Computed values

| Formula | Space group | System | experiment | Method | Result |
|---|---|---|---|---|---|
| YScAl₂N₄ (yttrium scandium aluminum nitride) | P1, No. 1 | - | - | DFT-r2SCAN | reciprocal of the direction-averaged inverse hole effective mass 0.502 m_e |
| InAl₂Sb₃ (indium aluminum antimonide) | P1, No. 1 | Sn on the Al site (site 2 of 4), 1 in 8 | - | MACE-MPA-0 (machine-learned potential) | energy of substitution 0.60 eV |
| rock salt barium monoselenide (110) surface | Fm3̄m, No. 225 | 18.9 Å film | BaSe (cubic, Fm-3m): ionisation energy = 4.7 eV (298 K, photoelectric threshold) | HSE06@PBE | VBM depth below vacuum 4.50 eV |
| TiO2(B) | C2/m | (001) surface, 12.5 Å film | TiO2 (P42/mnm): ionisation energy = 7.57 eV (single crystal, (001) face, UPS work function plus XPS valence-band edge) | DFT (LDA) | VBM depth below vacuum 7.27 eV |